First-principles data

formula  symmetry  method  theoretical bandgap energy [eV]  measured
CdTiO$_3$ (cadmium metatitanate)  R3c  B3LYP  4.51  CdTiO3 (Pnma): band gap = 2.8 eV (powder, diffuse reflectance)